First-principles data

PBE predicts that a 2D form of Mo₃S₅Te (+0.5% biaxial strain in its plane) has an electron band mass of 0.48 m_e. PBEsol predicts that KAlF4 (I-4m2) (on the lattice of KGaF4) has an electron band mass of 0.58 m_e. GLLB-SC predicts that rutile SnO₂ (+1.5% biaxial strain in the (110) plane, other dimensions held) has an electron band mass of 0.23 m_e. As measured, unstrained SnO2 (P42/mnm) has an electron mass of 0.3 m_e (density-of-states). PBE predicts that tetragonal rubidium lanthanum zirconium sulfide (RbLaZr₂S₆) (No. 123) (remark: doubtful: the gap is so narrow that the bands may be inverted) has an electron band mass of 0.24 m_e. PBEsol+D3(BJ) gives orthorhombic AlB₃N₄ (No. 44) an electron band mass of 0.66 m_e. PBE predicts that Pb2ZrTiO6 (Amm2) (-2.25% biaxial strain in the (001) plane) (remark: doubtful) has an electron band mass of 0.35 m_e. r2SCAN+rVV10 predicts that K2TaNbO6 (P4/mmm) (+1.2% shear strain between [100] and [001]) (remark: doubtful) has an electron band mass of 0.42 m_e. PBEsol predicts that calcite-type SrCO₃ (+3% uniaxial strain along [1-100], other dimensions held) has an electron band mass of 0.67 m_e. PBEsol gives clinopyroxene MgGeO₃ (No. 15) (+2.4% uniaxial strain along [001]) an electron band mass of 0.34 m_e. LDA predicts that Ga3Sc2InN6 (P3m1) has an electron band mass of 0.25 m_e. r2SCAN+rVV10 gives tetragonal Pb₂CuTeO₆ (No. 87) (+2% biaxial strain in the (001) plane, other dimensions held) an electron band mass of 1.42 m_e. PBE+D3(BJ) gives rhombohedral LaLiH₂F₂ (No. 160) (remark: doubtful) an electron band mass of 2.79 m_e. PBEsol predicts that In4AlN5 (C2/m) (+1% biaxial strain in the (001) plane) has an electron band mass of 0.10 m_e. SCAN gives zinc-blende ZnS (-1.6% uniaxial strain along [001]) an electron band mass of 0.19 m_e. Measurements on unstrained ZnS (F-43m) find an electron mass of 0.2 m_e (infrared cyclotron resonance in pulsed fields). PBE predicts that HgInGaTe4 (I-4) (+1.5% biaxial strain in the (001) plane) has an electron band mass of 0.08 m_e. revPBE gives trigonal yttrium scandium gallium nitride (YScGaN₃) (No. 156) (+2% uniaxial strain along [11-20]) (remark: doubtful) an electron band mass of 0.35 m_e.